First-principles data

With HSE06, we obtain for B2PAs (P-4m2) ((100) plane strained biaxially by -0.75%) a calculated smallest direct gap of 1.871 eV, an energy difference ΔE with respect to the unstrained lattice of 1.864 meV/atom and a direction-averaged in-plane stress σip (positive for tension) of -3.214 GPa.
With SCAN0, we obtain for zincblende MgSe (+3.6% shear deformation between [001] and [110]) a calculated smallest direct gap of 4.527 eV. When unstrained MgSe (zinc blende, F-43m) is measured, the band gap is 4.05 eV (300 K).
Calculations on monoclinic NO2 (P21/c) (P = 4 GPa) with DD-RSH-CAM yield a calculated smallest direct gap of 6.612 eV.
Calculations on Cd2MgSe3 (P-3m1) (in the unit cell of MgCd2S3) with HSE06 yield a calculated smallest direct gap of 1.878 eV.
Calculations on Li4ZnN2 (R-3m) with B1WC yield a calculated smallest direct gap of 3.111 eV.
Calculations on Tl3Na2Br5 (C2/m) with GW (G0W0@r2SCAN) yield a calculated smallest direct gap of 4.427 eV.
With WC, we obtain for TiSi2C3 (P3m1) ((10-10) plane strained biaxially by +1%) a calculated smallest direct gap of 1.186 eV.
Calculations on MgB2GeN4 (I-42m) ([100] axis strained uniaxially by -1.2%) with HISS yield a calculated smallest direct gap of 5.267 eV.
With vdW-DF2, we obtain for MgCN2 (R-3m) a calculated smallest direct gap of 4.551 eV.
Calculations on TlTeS (P1) with HSE06 yield a calculated smallest direct gap of 1.655 eV and a direction-averaged hole mass mh (harmonic mean) of 0.404 m_0.
With GW (G0W0@r2SCAN), we obtain for ZnBeSe2 (Pmn21) a calculated smallest direct gap of 3.573 eV.
Calculations on HgBeGe2P4 (I-4) with MS0 yield a calculated smallest direct gap of 1.671 eV.
Calculations on Li3OI (Pm-3m) with OFR2 yield a calculated smallest direct gap of 4.242 eV.
With r2SCAN, we obtain for Sc2Se2Te (Immm) (+1.5% (100) biaxial strain, out-of-plane dimension fixed) a calculated smallest direct gap of 1.556 eV.
Calculations on ordered RbIn0.5Ga0.5S2 (P2/m) with PBEsol yield a calculated smallest direct gap of 1.720 eV.
With TASK, we obtain for MgGeN2 (P3m1) a calculated smallest direct gap of 1.152 eV. When MgGeN2 (Pna21) is measured, the band gap is 4.28 eV (film, optical transmittance).
With vdW-DF3-opt2, we obtain for InAl4P5 (R3m) a calculated smallest direct gap of 1.956 eV.
With LDA, we obtain for CsMgCl3 (Pm-3m) (on the lattice of CsCdCl3) a calculated smallest direct gap of 3.964 eV. When unstrained CsMgCl3 (P63/mmc) is measured, the band gap is 8.5 eV.
With MS2, we obtain for rhombohedral LaGaO3 (R-3c) (at 15 GPa) a calculated smallest direct gap of 4.808 eV. Experiment gives LaGaO3 (orthorhombic perovskite, Pnma) at ambient pressure a band gap of 4.4 eV.
With PBEsol, we obtain for ordered BeHg2Te0.5Se2.5 (Cm) ((001) plane strained biaxially by -3%) a calculated smallest direct gap of 0.157 eV.
With HISS, we obtain for ordered MoS0.5SeTe0.5 (Pm) ((001) plane strained biaxially by +2%) a calculated smallest direct gap of 1.730 eV.
Calculations on InPS2Se2 (C2) with LDA yield a calculated smallest direct gap of 1.891 eV.
With r2SCAN, we obtain for ordered AlP0.5As0.5 (R-3m) a calculated smallest direct gap of 0.878 eV.
With HSE06, we obtain for ordered Mg0.25Cd0.75Se0.75Te0.25 (P3m1) a calculated smallest direct gap of 1.151 eV and a direction-averaged hole mass mh (harmonic mean) of 0.337 m_0.
Calculations on HfRb2Cl2I4 (C2/m) with HSE06 yield a calculated smallest direct gap of 3.425 eV and a direction-averaged hole mass mh (harmonic mean) of 1.337 m_0.
Calculations on In2CaO4 (Cmcm) with GW (G0W0@r2SCAN) yield a calculated smallest direct gap of 3.347 eV. When In2CaO4 (Pnma) is measured, the band gap is 3.2 eV (powder, approximate, RuO2-loaded photocatalyst).
Calculations on ordered MgSe0.25Te0.75 (I-42m) ((001) plane strained biaxially by -1.6%) with HSE06 yield a calculated smallest direct gap of 3.104 eV.
With GW (G0W0@HSE06), we obtain for PdYP (F-43m) a calculated smallest direct gap of 1.204 eV.
With HSE06, we obtain for Sc3InN4 (P4/mmm) (+1.5% uniaxial strain along [001]) a calculated smallest direct gap of 1.401 eV.
With HISS, we obtain for GaLiSiSe4 (I-4) a calculated smallest direct gap of 4.181 eV.
With MN12-SX, we obtain for ZnCd2Se3 (P3m1) a calculated smallest direct gap of 1.520 eV. When ZnCd2Se3 (alloy, P63mc) is measured, the band gap is 1.99 eV (295 K, photoluminescence).
Calculations on CdLiCsO2 (P3m1) with DD-RSH-CAM yield a calculated smallest direct gap of 3.697 eV.